Crystal & Symmetry & Case & Theory & Remark & Result & measured \\
\hline
PuRu & Pm$\bar{3}$m, cubic & - & WC & doubtful & magnetic moment 2.14 μB per atom & - \\
Ru$_{2}$NiAl$_{3}$ (110) & P4/mmm, tetragonal & thickness t = 6.3 Å & MGGAC & - & work function 4.90 eV & - \\
GdCu$_{2}$Ge$_{2}$ (100) & I4/mmm, tetragonal & thickness t = 4.0 Å & HSE03 & doubtful: it includes the strain energy of another functional's geometry & surface energy 1.39 J/m² & - \\
Ti5Pd & P2/m & - & PET-OMAD-S (machine-learned potential) & - & bulk modulus 114 GPa & - \\
CdHg$_{5}$O$_{6}$ & P$\bar{1}$, triclinic & - & r2SCAN+D4 & doubtful: it includes the strain energy of another functional's geometry & formation energy -0.54 eV per atom & - \\
BaSnO$_{3}$ (11$\bar{2}$0) & R$\bar{3}$, rhombohedral & thickness t = 8.5 Å & r2SCAN & - & surface energy 0.78 J/m² & - \\
CaPd$_{2}$Sb (110) & Pnma, orthorhombic & thickness t = 7.8 Å & r2SCAN & - & density of states within about 0.2 eV of the Fermi level 0.557 states/eV per atom & - \\
Ba$_{2}$Pd$_{3}$AuIn$_{4}$ & C222, orthorhombic & La$_\text{Ba}$, substitution level 1/6 & MACE-MPA-0 (machine-learned potential) & - & substitution energy -0.13 eV & - \\
Ti2MnRh2AuAl2 & P-4m2 & - & PBEsol & - & volume 14.0 Å³ per atom & - \\
Ba$_{2}$Rh & P$\bar{3}$m1, trigonal & - & HSE06 & doubtful & density of states within about 0.2 eV of the Fermi level 0.533 states/eV per atom & - \\
ScHfAu$_{4}$ & P4/mmm, tetragonal & - & PBEsol & - & elastic constant C33 304.7 GPa; elastic constant C44 73.34 GPa; Poisson's ratio (Hill average) 0.327 & - \\
Cd$_{3}$Zn$_{2}$S$_{3}$Te$_{2}$ (100) & I$\bar{4}$m2, tetragonal & thickness t = 6.3 Å & r2SCAN & - & electron affinity 3.95 eV & - \\
SnGe$_{4}$S$_{2}$Te$_{3}$ (11$\bar{2}$0) & R3m, rhombohedral & thickness t = 8.1 Å & PET-OMAD-S (machine-learned potential) & - & surface energy 0.26 J/m² & - \\
Ti$_{5}$CN$_{4}$ & I4/mmm, tetragonal & neutral Vac$_\text{C}$, 50 atoms per supercell, pure elements as reference & r2SCAN+rVV10 & - & formation energy 1.25 eV & - \\
ScIBr & P2$_{1}$/m, monoclinic & Se$_\text{Br}$, substitution level 1/8 & rVV10 & - & substitution energy -0.15 eV & - \\
La$_{2}$Ir$_{3}$CoSi$_{4}$ & P$\bar{4}$m2, tetragonal & Ba$_\text{La}$, substitution level 1/6 & GAM & - & substitution energy 2.53 eV & - \\
Heusler ScNi$_{2}$Al (110) & - & thickness t = 8.5 Å & PBEsol & - & work function 3.93 eV & - \\
Ba$_{3}$WO$_{6}$ & C2/m, monoclinic & - & HSE06 & - & calculated band gap 4.06 eV & - \\
NbWO4 & I41md & neutral W vacancy, 36-atom cell & rev-vdW-DF2 & - & density of states within about 0.4 eV of the Fermi level 0.298 states/eV per atom & - \\
Pb2HgO2Cl2 & C2/m & (010) surface, 9.7 Å film & sX-LDA & - & calculated smallest direct gap 3.370 eV & - \\
RbKNaLiTe2 & Pmm2 & - & HSE06 & - & electron effective mass 0.24 electron masses & - \\
GeSiCSn & Cm, monoclinic & - & PBEsol & - & density of states within about 0.4 eV of the Fermi level 0.073 states/eV per atom & - \\
L21 TaCo$_{2}$Al & - & - & LDA & - & density of states within about 0.4 eV of the Fermi level 0.739 states/eV per atom; spin polarisation near the Fermi level -4.95 %; largest spin moment on one atom 0.760 μB; magnetocrystalline anisotropy (positive for an easy axis) 0.000 meV/atom; magnetocrystalline anisotropy per volume (positive for an easy axis) 0.000 MJ/m³; orbital moment of the most magnetic element 0.050 μB & ordered moment = 0.75 μB (for Co) \\
3C-Ag (311) & - & thickness t = 9.8 Å & PBEsol+D3(BJ) & - & work function 4.29 eV & Ag (Fm-3m): work function = 4.7 eV (clean surface) \\